DFT results

Q: What does r²SCAN+rVV10 give for Ag5Cd3MnAlGe2Te6Se6 (space group P1)?
A: The density is 5.69 g/cm³, the energy above competing phases is 60 meV/atom and the cohesive energy is 3.11 eV/atom.

Task: estimate the HSE06 result for a neutral O vacancy in Y2Cu2O5 (space group Pna21).
Answer: change of the net moment by a vacancy 2 μB

Q: What does r2SCAN give for the (0001) facet of WMoB8 (space group P-6m2) (slab: large)?
A: The adsorption energy of H2O by r2SCAN is -1.54 eV.

Task: estimate the r2SCAN result for Zr2Nb3AlGeSi2 (space group P21).
Answer: density 6.60 g/cm³, energy above competing phases 8 meV/atom, cohesive energy 6.07 eV/atom and states at Fermi level 0.16 per eV per atom

Task: estimate the r2SCAN result for the (10-11) facet of Y2Os3Ir (space group R-3m).
Answer: work function 2.91 eV

Task: estimate the PBEsol result for HfV26C27 (space group Fm-3m).
Answer: energy of formation -0.52 eV/atom

Task: estimate the rev-vdW-DF2 result for ZnS (space group Pnma).
Answer: volume 20.9 Å³/atom
When ZnS (4-layer polytype, P63mc) is measured, the volume is 19.81 Å³/atom (diffraction).

Q: What does r2SCAN give for Cs16K2Ti4O17 (space group P-1)?
A: The energy of formation is -2.12 eV/atom.

Q: What does r2SCAN give for Zr(TeO3)2 (space group P21/c)?
A: The net moment is 0.00 μB/atom.

Q: What does a learned potential, on a structure that the potential relaxed and DFT didn't give for Zr2BeB3 (space group Cmmm)?
A: The volume by a learned potential, on a structure that it relaxed and DFT didn't is 10.79 Å³ per atom, the formation energy by a learned potential, on a structure that it relaxed and DFT didn't is -0.843 eV per atom and the energy above rivals by a learned potential, on a structure that it relaxed and DFT didn't is 38 meV per atom.

Task: estimate the r2SCAN result for an O interstitial (O_i) in Ra3SiO5 (space group I4/mcm).
Answer: volume that one added O atom takes up 21.1 Å³ and change of the cell's net moment with one O atom added 2 μB

Q: What does HSE06 give for Na2MgSiTe4 (space group I-4)?
A: The calculated least direct gap is 2.84 eV, the calculated band gap with spin-orbit coupling is 2.44 eV, the density is 3.63 g/cm³ and the energy above competing phases is 38 meV/atom.

Task: estimate the r2SCAN result for Nb3Ir3Pt2 (space group P42/n).
Answer: shear modulus 150 GPa and Young's modulus 384 GPa

Q: What does r2SCAN give for the (001) facet of Sr8CuNiFe2Ge4O24 (space group P4mm)?
A: The surface energy is 0.99 J/m2.

Task: estimate the r²SCAN+U result for T′-La2CuO4.
Answer: bulk modulus 138 GPa
As measured, La2CuO4 (orthorhombic, Cmce) has a bulk modulus of 112.5 GPa (single crystal, 297 K, from single-crystal elastic constants, resonant ultrasound).

Q: What does r²SCAN+rVV10 give for Rb2CuTaTe4 (space group Fddd)?
A: The density is 5.33 g/cm³, the energy above competing phases is 7 meV/atom and the cohesive energy is 3.76 eV/atom.